Simulation summary

compound	space group	system	method	remark	result	lab value
rhombohedral Ba<sub>2</sub>CdNi	R3m, rhombohedral	-	r2SCAN+rVV10	-	formation energy -0.05 eV per atom	-
Zn4S3Se	Pmm2	-	PET-MAD-S 1.6 (machine-learned potential)	-	lowest optical phonon at the zone centre (negative if imaginary) 70.24 cm⁻¹; mean lattice thermal conductivity at 300 K 19.42 W/(m K); mean lattice thermal conductivity at 300 K with a single isotope of each element 20.56 W/(m K)	-
cubic AgCu<sub>4</sub>Rh	F-43m, cubic	-	LAK	-	volume 13.8 Å³ per atom	-
Nb2ZnC	P63/mmc	+1% biaxial strain in the (10-10) plane	PBEsol+DMFT	-	largest lasting moment of a d shell in the paramagnet 0.067 μB; largest instantaneous moment of a d shell 1.708 μB; mass enhancement of the quasiparticles 1.089	-
monoclinic Co<sub>2</sub>NiSn<sub>3</sub>	C2/m, monoclinic	in the Co<sub>2</sub>NiAl<sub>3</sub> lattice	DFT (r2SCAN)	-	density of states within about 0.2 eV of the Fermi level 0.487 states/eV per atom	-
tetragonal BeMgSe<sub>2</sub>	I-42d, tetragonal	-	DFT (PBEsol)	-	hole mass (harmonic mean over directions) 0.472 m_e; shear modulus (Hill average) 26.93 GPa; Young's modulus (Hill average) 70.47 GPa; elastic constant C11 93.54 GPa; elastic constant C12 48.01 GPa	-
wurtzite cadmium selenide	-	-	hybrid DFT (HSE06)	-	lattice constant a 4.348 Å; lattice constant c 7.088 Å; density 5.478 g/cm³; mean distance to the nearest neighbour 2.659 Å; shortest distance from Cd to its first shell of neighbours 2.659 Å; longest distance from Cd to its first shell of neighbours 2.665 Å	a = 4.299, c = 7.01 Å (wurtzite, 298 K), density 5.66 g/cm³ (cadmoselite, wurtzite type, X-ray density)
monoclinic CuO<sub>2</sub>Rh	C2/m, monoclinic	-	DFT (PBEsol)	-	lattice constant a 5.319 Å; lattice constant b 3.071 Å; lattice constant c 5.921 Å; density 7.142 g/cm³; mean distance to the nearest neighbour 1.879 Å; mean distance from Rh to its 6 nearest neighbours 2.034 Å	-
PbSi6C7	R3m	-	GFN1-xTB (tight binding)	-	mean electron effective mass 0.53 electron masses	-
MgCd2S2Te	P3m1	at 1.5 GPa	DFT (PBEsol)	-	volume 26.3 Å³ per atom	-
TaZrCGe	P-6m2	-	MACE-MPA-0 (machine-learned potential)	-	bulk modulus 191 GPa	-
trigonal CaF<sub>6</sub>Sn	P312, trigonal	P = 16 GPa	v2-sregTM	-	calculated smallest direct gap 6.222 eV	-
orthorhombic HfNbSn	Fmm2, orthorhombic	-	hybrid DFT (HSE06)	-	density of states within about 0.4 eV of the Fermi level 0.676 states/eV per atom; highest zone-centre vibration of the computed cell 207.7 cm⁻¹; energy of mixing from Nb2Sn and Hf2Sn in the I4/mmm structure 36.81 meV/atom	-
cubic AuCuSnZr	F-43m, cubic	-	hybrid DFT (HSE06)	doubtful	mean Fermi velocity 5.117 10⁵ m/s	-
orthorhombic ordered Ga<sub>0.75</sub>Al<sub>0.25</sub>As<sub>0.25</sub>P<sub>0.75</sub>	Pmm2, orthorhombic	-	mBEEF	-	formation energy -0.52 eV per atom	-
monoclinic GePbS<sub>6</sub>Se<sub>2</sub>Zr<sub>2</sub>	Cm, monoclinic	-	rVV10	-	volume 24.3 Å³ per atom	-
orthorhombic PtW	Pmma, orthorhombic	in the TaPt lattice	DFT (PBEsol)	-	electron-phonon coupling constant λ 0.453; electrons' mean free path at 300 K 4.811 nm	-
rhombohedral Cd<sub>4</sub>S<sub>2</sub>SnTe<sub>3</sub>	R3m, rhombohedral	-	PBEsol+D3(BJ)	-	formation energy -0.28 eV per atom	-
Li4HfS4	I-42m	-	optB88-vdW	-	mean electron effective mass 0.69 electron masses	-
WC-type niobium nitride	-	ε_[11-20] = -1%, uniaxial	DFT (r2SCAN)	-	lattice constant a 2.953 Å; lattice constant c 2.880 Å; density 8.220 g/cm³; mean distance to the nearest neighbour 2.224 Å; shortest distance from Nb to its first shell of neighbours 2.224 Å; longest distance from Nb to its first shell of neighbours 2.234 Å	unstrained NbN (P-6m2): a = 2.94, c = 2.79 Å (diffraction); unstrained NbN (phase not stated): density 8.4 g/cm³ (298 K)
tetragonal AuZr	P4/mmm, tetragonal	-	LDA (VWN)	-	density of states within about 0.2 eV of the Fermi level 1.111 states/eV per atom; mean Fermi velocity 5.115 10⁵ m/s	-
monoclinic AlF<sub>6</sub>Ni	C2/m, monoclinic	-	rVV10	-	volume 11.3 Å³ per atom	-
rhombohedral AlBP<sub>2</sub>	R3m, rhombohedral	ε_[0001] = +2%, uniaxial	PET-OMat-S (machine-learned potential)	-	volume 16.3 Å³ per atom	-
monoclinic ordered Sr<sub>0.75</sub>Ca<sub>1.25</sub>As	C2, monoclinic	-	DFT (r2SCAN)	-	mean distance from Sr to its nearest neighbour 3.127 Å; mean distance from Ca to its nearest neighbour 3.026 Å	-
orthorhombic CFC-12	Fdd2, orthorhombic	P = 6 GPa	MACE-MPA-0+D3(BJ) (machine-learned potential)	doubtful: it relaxed to a cell whose proportions differ from the given one's by over 8%	volume 14.8 Å³ per atom	-
TiAs2S6	R3	+0.75% biaxial strain in the (0001) plane	PET-OMAD-S+D3(BJ) (machine-learned potential)	without LO-TO splitting	highest zone-center phonon frequency 407 cm⁻¹	-
hexagonal C<sub>2</sub>MoSiTi<sub>2</sub>	P6<sub>3</sub>mc, hexagonal	-	DFT (r2SCAN)	-	resistivity at 300 K 30.7 μΩ cm	-
rhombohedral MgPb<sub>3</sub>S<sub>5</sub>Sn	R3m, rhombohedral	ε_[0001] = -3.6%, uniaxial	DFT (r2SCAN)	-	lattice constant a 4.132 Å; lattice constant c 48.98 Å; density 6.363 g/cm³; mean distance to the nearest neighbour 2.859 Å; shortest distance from Pb to its first shell of neighbours 2.940 Å; longest distance from Pb to its first shell of neighbours 2.975 Å	-
tetragonal Hf<sub>2</sub>MgNSc	P4/mmm, tetragonal	-	r2SCAN+SOC	-	formation energy -0.78 eV per atom	-
TaSnS2Se2	P3m1	-	rVV10	-	volume 23.0 Å³ per atom	-
tetragonal FeP<sub>2</sub>PtSr	I-4m2, tetragonal	-	DFT (r2SCAN)	without LO-TO splitting	highest zone-center phonon frequency 399 cm⁻¹	-
Mg2Sb3As	C2	-	DFT (PBEsol)	-	hole mass (harmonic mean over directions) 0.172 m_e; shear modulus (Hill average) 13.64 GPa; Young's modulus (Hill average) 35.90 GPa; highest zone-centre vibration of the computed cell 276.1 cm⁻¹; energy of mixing from MgAs2 and MgSb2 in the I4122 structure 4.008 meV/atom; Poisson's ratio (Hill average) 0.316	-